First-principles data

Crystal & Symmetry & System & Functional & Calculated VBM–CBM gap [eV] & experiment \\
\hline
ScNb3C2P2 & P3m1, trigonal & [1-100] axis strained by +1%, remaining dimensions unchanged & DFT (r2SCAN) & 0.00 & - \\
Tl2PdF3Cl & Amm2, orthorhombic & - & DD-r2SCANH & 3.65 & - \\
HfCoPdIn & P4/nmm, tetragonal & - & DFT (r2SCAN) & 0.00 & - \\
LaSH & P-6m2, hexagonal & at 6 GPa & hybrid DFT (HSE06) & 2.82 & - \\
Nb2SSeTe2 & P3m1, trigonal & - & DFT (r2SCAN) & 0.00 & - \\
tetragonal STO & - & (110) biaxial strain, ε = +0.75% & DFT (r2SCAN) & 2.27 & SrTiO3 (perovskite, I4/mcm): band gap 3.25 eV (single crystal, 8 K, time-gated photoluminescence) \\
PdNiF6 & R-3, rhombohedral & FM configuration & hybrid DFT (HSE06) & 2.79 & - \\
X2-scandium oxyorthosilicate & C2/c, monoclinic & - & evGW0@r2SCAN & 7.62 & - \\